Simulation summary

We ran PET-OMat-S (machine-learned potential) on Ga3AlP4 (space group R3m) and found that its average volume per atom is 20.9 Å3/atom.
When Pb4SSe3 (space group P4/mmm) is calculated with GFN1-xTB (tight binding), the average volume per atom is 25.3 Å3/atom.
We ran PBE on Zn2SnGeO6 (space group R3) (-3% biaxial strain in the (10-10) plane) and found that its average volume per atom is 10.4 Å3/atom.
We ran PBE+D3(BJ) on BiSbSTe2 (space group R3m) (+1% biaxial strain in the (0001) plane) and found that its average volume per atom is 29.7 Å3/atom.
When Mg6AuAg (space group P4/mmm) (P4/mmm configuration, 67% heteroatomic pairs) is calculated with PBEsol, the average volume per atom is 19.1 Å3/atom.
When Zr2TiGeO8 (space group Cm) is calculated with r2SCAN, the average volume per atom is 13.2 Å3/atom.
When Pd8Ge3Si (space group Pmm2) is calculated with MACE-MPA-0 (machine-learned potential), the average volume per atom is 15.2 Å3/atom.
When chalcopyrite magnesium silicon nitride (space group I-42d) is calculated with r2SCAN, the average volume per atom is 10.6 Å3/atom.
We ran GFN1-xTB (tight binding) on In6PNAs4 (space group Pmm2) (biaxial ε∥ = +2.4%, (001) plane) and found that its average volume per atom is 25.6 Å3/atom.
When ZrRuN2 (space group R-3m) is calculated with PET-OMat-S (machine-learned potential), the average volume per atom is 10.7 Å3/atom.
When HfZr5N6 (space group P-6m2) is calculated with MACE-MPA-0 (machine-learned potential), the average volume per atom is 12.2 Å3/atom.
When Cu2BiSbO4 (space group P21/m) is calculated with PBE+D4, the average volume per atom is 14.5 Å3/atom.
We ran PBEsol on NiAs-type CrTe (space group P63/mmc) (+2.4% biaxial strain in the (11-20) plane) and found that its average volume per atom is 21.5 Å3/atom. In the lab, unstrained CrTe (P63/mmc) shows a volume of 21.31 Å³/atom (diffraction).
When SnGe4Te5 (space group Cm) (+2.4% biaxial strain in the (001) plane) is calculated with PET-OMat-S (machine-learned potential), the average volume per atom is 30.1 Å3/atom.
We ran PET-OMat-S (machine-learned potential) on Li7TaO6 (space group R3) (uniaxially strained by +0.75% along [1-100]) and found that its average volume per atom is 9.5 Å3/atom.
When CaRh2O4 (space group Fd-3m) (uniaxially strained by +4.5% along [111]) is calculated with PBE, the average volume per atom is 13.1 Å3/atom. In the lab, unstrained CaRh2O4 (Pnma) shows a volume of 10.48 Å³/atom (diffraction).